Simulation summary

Crystal  Symmetry  System  Method  Volume [Å³/atom]  experimental value
lithium zirconium sulfide Li2ZrS3  C2/c, #15  -  r²SCAN  17.9  -
zirconium iridium silicide ZrIrSi  Pnma, #62  NM calculation  GGA-PBE  16.2  -
MnSb2 (manganese diantimonide)  I4/mcm, #140  -  r²SCAN  22.3  -
cesium hafnium fluoride CsHfF5  Pnma, #62  -  r²SCAN  19.4  -
dysprosium scandium sulfide DyScS3  R32, #155  -  r²SCAN  23.2  -
cesium zirconium selenide Cs4ZrSe4  I-42m, #121  -  GGA-PBE  62.3  -
CsBrO3 (cesium bromate)  R3m, #160  -  r2SCAN0  19.9  -
CeMgPt intermetallic  P-62m, #189  -  r²SCAN  22.6  volume 22.70 Å³/atom (diffraction)
Hg2AsCl2  C2/m, #12  -  GGA-PBE  27.6  volume 25.18 Å³/atom (diffraction)
orthorhombic CsPbCl3  Pnma  -  r2SCAN+rVV10  34.6  CsPbCl3 (Pm-3m): volume 35.22 Å³/atom (diffraction)
CaAlF5 (calcium pentafluoroaluminate)  Pnma, #62  -  r²SCAN  13.1  CaAlF5 (C2/c): volume 13.09 Å³/atom (diffraction)
barium protactinium niobium oxide BaPaNbO6  P6_322, #182  -  r²SCAN  17.2  -